First-principles data

orthorhombic ordered WGe0.5Si1.5 (Aem2) was studied in r²SCAN, where its density of states within about 0.4 eV of the Fermi level equals 0.116 states/eV per atom.
orthorhombic Ti3WIrCu5 (Amm2) (under 4 GPa pressure) was studied in LDA, where its calculated band gap equals 0.00 eV.
wurtzite Si0.5Ge0.5 was studied in LDA, where its calculated smallest direct gap equals 0.588 eV.
Within HSE06@PBE, trigonal In2AlGaP4 (P3m1) is found to have a calculated smallest direct gap of 1.710 eV.
Cd2SSe (P3m1) was studied in GGA-PBEsol, where its lowest optical phonon at the zone centre (negative if imaginary) equals 28.79 cm⁻¹.
rhombohedral ordered W0.5Mo0.5 (R-3m) was studied in CHGNet 0.3.0 (machine-learned potential) (remark: doubtful: it relaxed to a cell whose proportions differ from the given one's by over 8%), where its volume equals 16.4 Å³/atom.
Within GGA-PBE, orthorhombic Li2S3 (dilithium trisulfide) (Cmc21) is found to have a volume of 19.4 Å³/atom.
Within r²SCAN, trigonal ordered ReS1.5Se0.5 (P3m1) (remark: doubtful: it includes the strain energy of another functional's geometry) is found to have a formation energy of -0.29 eV/atom.
tetragonal BaFe2SnO6 (P4/mmm) was studied in PET-OMat-S (machine-learned potential), where its elastic constant C44 equals 67.21 GPa and its Poisson's ratio (Hill average) equals 0.335.
Within GGA-PBEsol, chalcopyrite AIS (+3% (110) biaxial strain, out-of-plane dimension fixed) is found to have a mean distance to the nearest neighbour of 2.525 Å, a shortest distance from S to its first shell of neighbours of 2.512 Å and a longest distance from S to its first shell of neighbours of 2.575 Å.
Within GGA-PBE, monoclinic KNaPt4Se3S3 (Cm) (under biaxial strain of -0.8% in the (001) plane) is found to have an energy relative to the unstrained cell of 1.083 meV/atom and a mean in-plane stress, positive in tension of -0.779 GPa.
Within SevenNet-l3i5 (machine-learned potential), MgCdSnGeO6 (R3) (remark: without LO-TO splitting) is found to have a highest zone-center phonon frequency of 626 cm-1.
Ga3Al2As3Sb2 (I-4m2) (+1.5% uniaxial strain along [110], other dimensions held) was studied in GGA-PBE (remark: doubtful: the gap is so narrow that the bands may be crossed or inverted), where its calculated smallest direct gap equals 0.083 eV.
Within GGA-PBEsol, TaMoCo6 (P4/mmm) (at 7.5 GPa) is found to have a density of states within about 0.2 eV of the Fermi level of 0.901 states/eV per atom.
α-cesium tin triiodide (Pm-3m) (under uniaxial strain of -1.6% in the [001] direction) was studied in PET-OMAD-S (machine-learned potential), where its energy relative to the unstrained cell equals 1.600 meV/atom and its uniaxial stress, positive in tension equals -0.734 GPa.
monoclinic K2Ge2Br3I3 (Cm) was studied in LAK, where its hole mass (harmonic mean over directions) equals 0.056 m_e.
Within GGA-PBEsol, rhombohedral ordered Mg0.2Zn0.8O (R-3m) (-1.5% (0001) biaxial strain, out-of-plane dimension fixed) is found to have a calculated band gap of 1.45 eV. As measured, Mg0.2Zn0.8O (alloy, wurtzite, P63mc) has an optical gap of 3.75 eV (film, 300 K, nominal composition, Mg fraction 0.1725 by EDX, Tauc plot of absorption).
wurtzite InN (P63mc) (+0.75% uniaxial strain along [1-100]) was studied in LAK, where its energy relative to the unstrained cell equals 0.422 meV/atom and its uniaxial stress, positive in tension equals 1.204 GPa.
Within LDA, rhombohedral AlPbTe (R-3m) is found to have a density of states within about 0.2 eV of the Fermi level of 0.550 states/eV per atom.
Within SCAN, a sheet of ordered GaSe0.5S0.5 is found to have a lowest optical phonon at the zone centre (negative if imaginary) of 65.61 cm⁻¹.
CaFe2PAs (I4mm) (-1% uniaxial strain along [100]) was studied in GGA-PBEsol, where its volume equals 14.9 Å³/atom.
Within GGA-PBE, a sheet of LiCuBr2 (-0.5% in-plane uniaxial strain perpendicular to the shortest lattice vector) (remark: doubtful: the reference from which the result counts may be unsound) is found to have an ionization energy of 5.48 eV.
Within GGA-PBE, trigonal CuBr2 (cupric bromide) (P-3m1) (remark: doubtful: a missing or small moment may come from starting with too little spin, or none) is found to have a density of states within about 0.2 eV of the Fermi level of 1.955 states/eV per atom, a mean Fermi velocity of 1.461 10⁵ m/s and a largest spin moment on one atom of 0.000 μB. When CuBr2 (C2/m) is measured, the ordered moment is 0.39 μB (for Cu, at 1.8 K, by neutron diffraction, on a powder).
tetragonal LaTiO2S (P4/mmm) was studied in MACE-MPA-0 (machine-learned potential), where its lowest optical phonon at the zone centre (negative if imaginary) equals -151.7 cm⁻¹.
Within PBE+D4, tetragonal ordered Hg0.5Zn0.5Te (P-4m2) (under uniaxial strain of -1.5% in the [110] direction) is found to have a lowest optical phonon at the zone centre (negative if imaginary) of -102.0 cm⁻¹.
tetragonal Cd4Mg3ZnTe8 (I-4m2) was studied in mBJ, where its hole mass (harmonic mean over directions) equals 0.387 m_e.
Within GGA-PBEsol, rock-salt lead(II) telluride (under uniaxial strain of -1.2% in the [001] direction) is found to have a volume of 32.8 Å³/atom. When unstrained PbTe (Fm-3m) is measured, the volume is 33.61 Å³/atom (298 K, diffraction).
rutile titania (P42/mnm) (under biaxial strain of -1% in the (001) plane) was studied in r²SCAN, where its volume equals 10.3 Å³/atom. When unstrained TiO2 (P42/mnm) is measured, the volume is 10.41 Å³/atom (diffraction).
orthorhombic WZrTi2Si8 (Amm2) (cell parameters taken from HfZrTi2Si8) was studied in r²SCAN, where its density of states within about 0.4 eV of the Fermi level equals 0.398 states/eV per atom.
Within LDA, tetragonal Ca2ScTaO6 (P4/mmm) (remark: doubtful) is found to have a mean electron effective mass of 0.40 m_e.
TaNb2C3 (P-6m2) was studied in GGA-PBEsol, where its density of states within about 0.2 eV of the Fermi level equals 0.837 states/eV per atom.
spinel magnesium gallium oxide (Fd-3m) (under biaxial strain of +1.5% in the (001) plane) was studied in GLLB-SC, where its calculated smallest direct gap equals 6.216 eV.